First-principles data

At the SevenNet-l3i5+D3(BJ) (machine-learned potential) level, Si5GeN8 [Pm] (-0.75% biaxial strain in the (001) plane) shows a volume of 10.6 Å³/atom.

At the PBEsol level, Cu2CoSnSe4 [Fmm2] (+1.5% uniaxial strain along [001]) shows a volume of 21.9 Å³/atom. As measured, unstrained Cu2CoSnSe4 (I-42m) has a volume of 22.72 Å³/atom (diffraction).

According to PBE+D3(BJ), t-Te (uniaxially strained by -4.5% along [1-100]) has a volume of 31.4 Å³/atom. Measurements on unstrained Te (P3221) find a volume of 33.77 Å³/atom (diffraction).

At the PET-OMat-S (machine-learned potential) level, TiVO4 [#65] shows a volume of 10.5 Å³/atom.

According to MS2, cubic GeTe [Fm-3m] has a volume of 25.4 Å³/atom. In experiments on it, the volume is 27.16 Å³/atom (diffraction).

At the GFN1-xTB (tight binding) level, Ga7AlAs8 [#156] shows a volume of 23.7 Å³/atom.

At the PBE level, FeCo9 [#187] shows a volume of 10.9 Å³/atom.

At the SevenNet-0 (machine-learned potential) level, Pt2Ni2SiGe3 [#6] (+1.5% biaxial strain parallel to (010)) shows a volume of 14.9 Å³/atom.

According to PBE, Ba2SrHf3O9 [#164] has a volume of 14.6 Å³/atom.

According to GFN1-xTB (tight binding), W2MoNbSe8 [#156] (at p = 4 GPa) has a volume of 17.6 Å³/atom.

At the SevenNet-l3i5 (machine-learned potential) level, ScGa2AlN4 [#6] shows a volume of 12.1 Å³/atom.

At the PBE level, post-perovskite CaIrO3 (at p = 12 GPa) shows a volume of 10.9 Å³/atom. Measurements on CaIrO3 (Cmcm) at ambient pressure find a volume of 11.31 Å³/atom (293 K, diffraction).

According to PET-MAD-S 1.6 (machine-learned potential), LuTlTe2 [#140] has a volume of 35.6 Å³/atom.

At the LDA level, LiPtIn2 [#225] shows a volume of 16.8 Å³/atom.

At the PET-OMat-S (machine-learned potential) level, NiSe2 [#205] (+1.5% biaxial strain parallel to (111)) shows a volume of 17.8 Å³/atom. Experiment gives unstrained NiSe2 (Pa-3) a volume of 17.67 Å³/atom (diffraction).

At the LDA level, HfTiO4 [#115] shows a volume of 10.0 Å³/atom.

According to PBE, Cd3BeS2Se2 [#156] has a volume of 24.6 Å³/atom.

According to PBEsol, Zr2CoNiIn [#65] (+0.75% biaxial strain parallel to (001)) has a volume of 16.7 Å³/atom.

At the PBE+D3(BJ) level, Cd2SnZnO4 [#25] (uniaxially strained by -1.5% along [001]) shows a volume of 15.5 Å³/atom.

At the PBE+D3(BJ) level, Na6O2ClBr [#123] shows a volume of 18.3 Å³/atom.

According to SevenNet-0 (machine-learned potential), TaNbO4 [#14] (uniaxially strained by -1.5% along [100]) has a volume of 12.1 Å³/atom.

According to SevenNet-0 (machine-learned potential), Fe2Co5Pt3 [P3m1] has a volume of 12.9 Å³/atom.

At the PBEsol level, Al2AsSb [#115] (uniaxially strained by -1% along [100]) shows a volume of 25.8 Å³/atom.

According to SevenNet-0 (machine-learned potential), rock-salt LiCl [Fm-3m] has a volume of 16.9 Å³/atom. When it is measured, the volume is 17.00 Å³/atom (diffraction).

At the r2SCAN level, Sr3Ti2SnO9 [#123] shows a volume of 12.5 Å³/atom.

According to PBEsol, WCu [#123] (-1% biaxial strain parallel to (001)) has a volume of 13.5 Å³/atom.

According to SevenNet-0 (machine-learned potential), tetragonal LaOF [P4/nmm] has a volume of 16.4 Å³/atom. In the lab, it shows a volume of 16.32 Å³/atom (diffraction).

According to PBE, WMoCo6 [P-6m2] has a volume of 11.5 Å³/atom.

At the PW91 level, Ba2SrTi3O9 [Cmmm] shows a volume of 12.8 Å³/atom.

According to PET-OMAD-S+D3(BJ) (machine-learned potential), InAlN2 [#8] (uniaxially strained by +3.6% along [010]) has a volume of 12.8 Å³/atom.

At the PBE+D3(BJ) level, Ga8Se5S3 [#156] (+0.5% biaxial strain parallel to (0001)) shows a volume of 23.6 Å³/atom.

At the BLYP level, B2 NiSi [Pm-3m] shows a volume of 12.1 Å³/atom. Experiment gives NiSi (Pnma) a volume of 12.15 Å³/atom (diffraction).